{"compound": "Y2CuPdO6", "space_group": "P21/c", "method": "r²SCAN", "remark": "elastically unstable", "second-order elastic constant C11 [GPa]": 254, "second-order elastic constant C12 [GPa]": 147, "second-order elastic constant C13 [GPa]": 121, "second-order elastic constant C22 [GPa]": 284, "second-order elastic constant C23 [GPa]": 151, "second-order elastic constant C33 [GPa]": 320}
{"compound": "IrZn", "space_group": "C2/m, no. 12", "method": "r²SCAN", "total DOS at the Fermi energy calculated with SOC [per eV per atom]": 0.29, "E_coh (SOC) [eV atom⁻¹]": 4.16}
{"compound": "TaZnZr2", "space_group": "Pmmm, no. 47", "method": "r²SCAN", "Zr-4d N(E_F) per eV per Zr atom": 0.85, "Ta-5d N(E_F) per eV per Ta atom": 0.89, "Zn-3d N(E_F) per eV per Zn atom": 0.014}
{"compound": "CuF6LiRa", "space_group": "P312, no. 149", "method": "r²SCAN", "E_f [eV atom⁻¹]": -2.85}
{"compound": "Ga3Ir4MgY2", "space_group": "P-4m2, no. 115", "method": "r²SCAN", "ρλ figure of merit along the worst transport axis [×10⁻¹⁶ Ω m²]": 21.4}
{"compound": "BaAgSb", "space_group": "I41md", "method": "r2SCAN+rVV10", "conduction-band effective mass [m_0]": 0.17}
{"compound": "MnNi2Pd6", "space_group": "C2/m, no. 12", "method": "r²SCAN", "ω_p [eV]": 4.44, "Fermi-surface rms average of v_F [×10⁵ m/s]": 4.47, "ρλ [×10⁻¹⁶ Ω m²]": 14.6, "minimum plasma frequency [eV]": 4.32, "maximum plasma frequency [eV]": 4.67, "resistivity scaling figure of merit ρλ for the best axis [×10⁻¹⁶ Ω m²]": 13.6}
{"compound": "Ca5SnZn2", "space_group": "I4/mcm, no. 140", "method": "r²SCAN", "normalized volume derivative of the magnetic moment, (V/M)(dM/dV)": -1.85, "B [GPa]": 32.6}
{"compound": "Fe5Ni", "space_group": "Cmmm, no. 65", "method": "r²SCAN", "Fe-3d N(E_F) per eV per Fe atom": 0.39, "Ni-3d N(E_F) per eV per Ni atom": 0.60}
{"compound": "C6H10N8O8Zn3", "space_group": "P21/c, no. 14", "method": "r2SCAN+rVV10", "bulk modulus B [GPa]": 28}
{"compound": "AgO3Pu", "space_group": "Pnma, no. 62", "method": "r2SCAN+U", "magnetic moment [μ_B/atom]": 0.60}
{"compound": "Sr3Pd4In4", "space_group": "Immm", "method": "r²SCAN", "CIELAB lightness L*": 78, "redness (a*)": 4, "yellowness (b*)": 11, "CIE 1976 a,b chroma": 11}
{"compound": "Li2SO4", "space_group": "Cmcm", "method": "HSE06", "calculated band gap E_g [eV]": 8.31}
{"compound": "Ba4Nb3O12Y", "space_group": "Im-3m, no. 229", "method": "r²SCAN", "O 2p orbital occupancy per atom": 5.0, "normalized first moment of the occupied O 2p projected density of states about E_F [eV]": -5.23}
{"compound": "PbS3O10", "space_group": "Pbcn", "method": "r²SCAN", "Pb 6s orbital occupancy per atom": 1.9, "centre of gravity of the occupied Pb 6s states with respect to the top of the valence band [eV]": -4.52, "Pb 6p orbital occupancy per atom": 0.7, "centre of gravity of the occupied Pb 6p states with respect to the top of the valence band [eV]": -4.92, "S 3p orbital occupancy per atom": 1.4, "centre of gravity of the occupied S 3p states with respect to the top of the valence band [eV]": -6.45}
{"compound": "MgO3Se", "space_group": "Pnma, no. 62", "method": "r²SCAN", "electron DOS effective mass [m_0]": 2.3, "conduction band effective density of states N_c at room temperature [cm^-3]": 9e+19, "energy difference between the first and second conduction bands [eV]": 0.00, "effective hole mass [m_0]": 1.7, "density of states effective mass of holes [m_0]": 2.0, "effective density of states at the valence band edge at room temperature [cm^-3]": 7.3e+19}
{"compound": "Li2O7Si3", "space_group": "Pbcm, no. 57", "method": "r2SCAN+SOC", "hole-band spin splitting [meV]": 0.00, "valence-band linear Rashba/Dresselhaus spin-splitting coefficient [eV Å]": 0.00, "energy separation of the spin-split conduction bands [meV]": 0.00, "k-linear conduction-band spin-splitting coefficient [eV Å]": 0.00}
{"compound": "ordered TeBr0.5Cl0.5", "space_group": "C2/m, no. 12", "method": "r2SCAN+rVV10", "E(VB) − E(VB−1) [eV]": 0.46}
{"compound": "ordered Cs0.5Li0.5Br", "space_group": "P4/nmm, no. 129", "method": "r2SCAN+rVV10", "electron DOS effective mass [m_0]": 0.36, "conduction band effective density of states N_c at room temperature [cm^-3]": 5.5e+18, "energy difference between the first and second conduction bands [eV]": 0.34, "effective hole mass [m_0]": 0.89, "density of states effective mass of holes [m_0]": 4.3, "effective density of states at the valence band edge at room temperature [cm^-3]": 2.2e+20}
{"compound": "MnSc2Zn3", "space_group": "P63/mmc, no. 194", "method": "r²SCAN", "Sc 3d orbital occupancy per atom": 2.1, "normalized first moment of the occupied Sc 3d projected density of states about E_F [eV]": -1.42, "Mn 3d orbital occupancy per atom": 5.7, "normalized first moment of the occupied Mn 3d projected density of states about E_F [eV]": -2.91, "Zn 3d orbital occupancy per atom": 9.9, "normalized first moment of the occupied Zn 3d projected density of states about E_F [eV]": -7.31}
{"compound": "RbCr4O8", "space_group": "I4/m", "method": "r2SCAN+U", "atomic volume [Å3/atom]": 11.0, "lab value": "RbCr4O8 (C2/m): volume 11.02 Å³/atom (diffraction)"}
{"compound": "Ti2NiAs2", "space_group": "P63/mmc", "method": "r²SCAN", "ω_p [eV]": 1.87, "Fermi-surface rms average of v_F [×10⁵ m/s]": 2.95, "ρλ [×10⁻¹⁶ Ω m²]": 45.6, "minimum plasma frequency [eV]": 1.83, "maximum plasma frequency [eV]": 1.95, "resistivity scaling figure of merit ρλ for the best axis [×10⁻¹⁶ Ω m²]": 44.7}
{"compound": "Ba4MnN4", "space_group": "P-1, no. 2", "method": "r²SCAN", "nearest-neighbour bond length d(Mn–N) [angstrom]": 1.76, "nearest-neighbour bond length d(Ba–N) [angstrom]": 2.60}
{"compound": "Cu2MgSnTe4", "space_group": "I-42m, no. 121", "method": "GW (G0W0@r2SCAN)", "QP renormalization factor Z_VBM": 0.69, "QP weight at the CBM": 0.73}